First-principles data

1. Cu2MgNi2O5 (C2/m, No. 12): r2SCAN formation enthalpy -1.33 eV per atom
2. Lu2O3 (Fddd, No. 70): PBE formation enthalpy -3.34 eV per atom; vs observed: Lu2O3 (Ia-3): formation enthalpy -1877 kJ/mol (powder, 298.15 K, assessed combustion calorimetry)
3. GaAl3O6 (Pmn2_1, No. 31): HSE06 calculated minimum direct band gap 5.90 eV; vs observed: GaAl3O6 (alloy, R-3c): band gap 7.88 eV (film, XPS energy-loss onset)
4. K2LiVO4 (C222_1, No. 20): r2SCAN formation enthalpy -2.42 eV per atom
5. Na5MgSiAs (P-6m2, No. 187): PBE magnetic moment per atom 0.00 μ_B/atom
6. monoclinic BiCrO3: r2SCAN+U maximum local magnetic moment 2.42 Bohr magnetons, volume magnetization μ_0M 0.00 T, energy of the lowest non-ferromagnetic order relative to the ferromagnetic state -25 meV per magnetic atom; vs observed: ordered moment 2.55 μB (monoclinic distorted perovskite, powder, for Cr, neutron diffraction), saturation moment per atom 0.01 μB (in a saturating field, approximate weak net moment of antiferromagnet, below 120 K)
7. Cr2PSe3Cl3 (Cc): PBE maximum local magnetic moment 2.74 Bohr magnetons, volume magnetization μ_0M 0.32 T, energy of the lowest non-ferromagnetic order relative to the ferromagnetic state 18 meV per magnetic atom
8. GdMgAu (P-62m, No. 189): PBE volume per atom 23.6 Å³ per atom; vs observed: volume 22.72 Å³/atom (diffraction)